DFT results

When As_Ge (next to 2 Si and 2 Sn) in ordered Sn0.125Si0.375Ge0.5 (space group #38) (substitution level 1/16) is calculated with PBE, the cell length a is 4.073 Å, the cell length b is 8.215 Å, the c lattice constant is 11.50 Å, the average of the 4 shortest interatomic distances from the doping site is 2.536 Å and the per-atom volume change ΔV/V_0 is 0.684 %.
We ran PW91 on the (010) surface plane of iridium copper germanide IrCuGe2 (space group #58) (film 9.8 angstroms in thickness) and found that its N(E) within ~0.2 eV of E_F is 0.546 states/eV per atom.
When ordered Mg0.2Hg0.8S (space group #119) is calculated with PBEsol (remark: without LO-TO splitting), the highest phonon wavenumber at q = 0 (without LO–TO splitting) is 344 cm^-1.
We ran LDA on the hexagonal close-packed La(0001) surface (film 8.9 angstroms in thickness) and found that its N(E) within ~0.2 eV of E_F is 2.317 states/eV per atom.
We ran PBEsol on a neutral Se vacancy in Cd5S2Se2Te (space group I-4m2) (30-atom cell, from the pure elements) and found that its formation enthalpy is 2.66 eV.
We ran PBEsol on the (001) surface of MnFe2Co2 (space group Immm) (12.3 Å film) (remark: doubtful) and found that its work function Φ is 4.41 eV.
When ordered RuGe0.25Si0.75 (space group #146) is calculated with PBE, the calculated largest eigenvalue gap in the neighborhood of the Fermi level is 0.217 eV and the calculated HOMO-LUMO energy gap ΔE_HL is 0.217 eV.
When the (11-20) surface of R8 Si (space group R-3) (11.7 Å film, hydrogen-capped) is calculated with PBEsol, the ionization energy is 4.41 eV.
We ran PBEsol on Ru_Re^{×} in Re-Ru compound ReRu (space group #166) (32-atom cell, Re-rich growth conditions) and found that its formation enthalpy is -0.02 eV.
When an atomically thin sheet of WSSe (space group #8) (1-layer) is calculated with r²SCAN+D3(BJ), the calculated lowest direct bandgap is 1.810 eV. As measured, WSSe (alloy, P63/mmc) has an optical gap of 1.77 eV (1 layer, micro-photoluminescence peak).
When a neutral P-on-Al antisite (site 2 of 2) in Ga2AlP3 (space group P3m1) (36-atom cell) is calculated with PBEsol, the calculated largest eigenvalue gap in the neighborhood of the Fermi level is 0.270 eV and the calculated HOMO-LUMO energy gap ΔE_HL is 0.097 eV.
When the Pb2SnSSe2(11-20) surface (space group #156) (film 8.6 angstroms in thickness) is calculated with PW91, the calculated lowest direct bandgap is 1.183 eV.